DFT results

- RbNaBr2 [R-3m]: GGA-PBEsol atomic volume 33 Å³/atom
- laitakarite (Bi4Se3) [R-3m], -3% uniaxial strain along [1-100]: MACE-MPA-0+D3(BJ) (machine-learned potential) atomic volume 30 Å³/atom [expt.: unstrained Bi4Se3 (R-3m): volume 30.08 Å³/atom (diffraction)]
- Hf$_2$TaCN [R3m]: PET-MAD-S 1.6 (machine-learned potential) atomic volume 14 Å³/atom
- Ag$_2$HgSiS$_4$ [I$\bar{4}$2m]: r²SCAN atomic volume 22 Å³/atom